We ran r²SCAN+rVV10 on Cd3BeSe4 (cadmium beryllium selenide) (I-42m, #121) and found that its total magnetic moment per atom is 0.00 μB/atom.

When SrFeTeO6 (C2, #5) is calculated with DFT-r2SCAN, the total magnetic moment per atom is 0.00 μB/atom.

We ran DFT-r2SCAN on interstitial potassium in Gd3Y13O24 (gadolinium yttrium oxide) (P1, #1) and found that its K–host binding energy for a single guest atom is -4.04 eV, its single-K insertion potential is -4.04 V, its change in cell volume induced by one extra potassium atom is 16.2 Å^3 and its change in total cell magnetisation on addition of one potassium atom is -1 Bohr magnetons.

We ran DFT-r2SCAN on Sr2AlGe3 (strontium aluminum germanide) (P3m1, #156) and found that its E_f is -0.54 eV per atom.

We ran DFT-r2SCAN on a dilute solid solution of antimony in ordered Ta0.5Nb0.5C (R-3m, #166) and found that its Nb-site substitutional solution enthalpy of Sb is 4.77 eV, its solution energy of Sb on the Nb site at saturation is 4.77 eV and its misfit volume of substitutional antimony on the niobium sublattice is 5.0 Å^3.

We ran DFT-r2SCAN on CuMg2GaS4 (copper magnesium gallium sulfide) (I-42m, #121) and found that its self-trapped hole level depth is 0.31 eV and its self-trapping energy of the hole polaron is 0.10 eV.

When HfVO4 (C2/m) is calculated with DFT-HSE06, the E_f is -3.09 eV per atom.

When NaMnVO4 (sodium manganese vanadium oxide) (Pnma, #62) is calculated with r²SCAN+rVV10, the highest magnetic moment on any atom is 4.00 Bohr magnetons, the net magnetization is 0.00 T and the energy advantage of parallel spin alignment over the best alternative arrangement is -13 meV per magnetic atom.

We ran r²SCAN+rVV10 on the (110) surface of CuAlTeS (Cc) (remark: from the mean of two faces 0.4 eV apart) and found that its IE (semilocal DFT) is 5.19 eV and its electron affinity Eea calculated with a semilocal XC functional is 3.40 eV.

We ran DFT-r2SCAN on the (10-10) surface plane of Ti-Ga compound Ti5Ga4 (P63/mcm, #193) and found that its surface energy γ is 1.78 J/m².

When clinopyroxene magnesium metagermanate (C2/c, #15) is calculated with DFT-r2SCAN, the ρ is 4.43 g cm⁻³, the energy above the convex hull of competing phases is -8 meV per atom and the crystal binding energy relative to isolated atoms is 5.17 eV per atom. Experimentally, MgGeO3 (ilmenite, R-3) has a density of 4.97 g/cm³.

We ran r²SCAN+rVV10 on the Mg-Cu-Al compound MgCuAl3 (Pmma, #51) and found that its total magnetic moment per atom is 0.00 μB/atom.

When the (001) surface plane of NaZnAs (sodium zinc arsenide) (P4/nmm, #129) is calculated with DFT-r2SCAN, the surface energy γ is 0.26 J/m².

We ran DFT-r2SCAN on InGa2P3 (Cc) and found that its ρ is 4.38 g cm⁻³, its energy above the convex hull of competing phases is 15 meV per atom and its crystal binding energy relative to isolated atoms is 3.50 eV per atom.

When the (041) surface plane of Sc4O (scandium oxide) (Cmce, #64) is calculated with DFT-r2SCAN (remark: on (041), next to Sc), the r2SCAN E_act for NH3_ads dissociation is 0.53 eV, the energy of dissociatively adsorbed NH3 with adjacent fragments, using the r²SCAN functional is -2.84 eV and the energy of the NH3 dissociation transition state with the r2SCAN functional is -0.473 eV.

We ran QSGW with the vertex on layered perovskite Ca3Ti2O7 and found that its fundamental gap from vertex-corrected quasiparticle self-consistent GW is 5.10 eV and its minimum vertical gap Eg,dir at the vertex-corrected QSGW level is 5.16 eV. As measured, Ca3Ti2O7 (Cmc21) has a band gap of 3.94 eV (single crystal, 300 K, optical absorption).

When the (021) surface plane of CaZn2Si2 (calcium zinc silicide) (C2/m, #12) is calculated with r²SCAN+rVV10, the surface energy γ is 0.93 J/m².

When Er4AlS2 (Cmcm) is calculated with DFT-r2SCAN, the bulk modulus B is 82 GPa.

We ran r²SCAN+rVV10 on a neutral tellurium-site vacancy in CdBeTe2 (cadmium beryllium telluride) (I-42d, #122) (in the tellurium-rich limit) and found that its E_form is 2.97 eV.

We ran DFT-r2SCAN on CaLaAuSi3 (P6/mmm) and found that its average volume per atom is 21.9 A^3/atom.

We ran DFT-r2SCAN on CaSnO3 (C2/m) and found that its computed bandgap energy is 3.34 eV. Experimentally, CaSnO3 (Pnma) has an optical gap of 4.44 eV (at an unstated temperature).

We ran DFT-r2SCAN on the (130) surface plane of Nb3CP (Cmcm, #63) (slab: large) and found that its oxygen adsorption energy calculated with the r²SCAN functional is -2.008 eV.

We ran DFT-r2SCAN on the (130) surface of CdGeO3 (C2/c) and found that its surface energy γ is 0.81 J/m².

When interstitial nitrogen in Ag2CdSnS4 (silver cadmium tin sulfide) (Pm, #6) is calculated with the study of a defect (r²SCAN+rVV10, against HSE06's band edges), the defect formation energy E_f (EF at midgap, most favorable chemical potentials) is 3.12 eV and the ΔEf of the interstitial (EF at mid-gap, μ of the pure element) is 2.09 eV.

We ran DFT-r2SCAN on the Nd-Cu-Al compound NdCu4Al8 (I4/mmm, #139) and found that its average volume per atom is 15.2 A^3/atom.

When Y5Al3C4 (yttrium aluminum carbide) (P4/mbm, #127) is calculated with DFT-r2SCAN, the average volume per atom is 17.4 A^3/atom.

We ran r²SCAN+rVV10 on Li8NbO6 (lithium niobium oxide) (P-1, #2) and found that its shear modulus μ is 68 GPa and its elastic modulus is 169 GPa.

We ran DFT-r2SCAN on Y15RuO16(O2)8 (Cm) and found that its bulk modulus B is 155 GPa.

We ran r²SCAN+rVV10 on the (010) surface of Ag2HgSnTe2Se2 (P1) and found that its surface energy γ is 0.36 J/m².

We ran DFT-r2SCAN on the (0001) surface of Ti5Al2C3 (R-3m) and found that its adsorption energy of intact H2O (r²SCAN) is -0.59 eV.

We ran DFT-r2SCAN on BaSrAuSi3 (barium strontium gold silicide) (Fmmm, #69) and found that its average volume per atom is 25.0 A^3/atom.

When titanite-type CaTiGeO5 (P21/c, #14) is calculated with DFT-HSE06, the computed bandgap energy is 4.77 eV.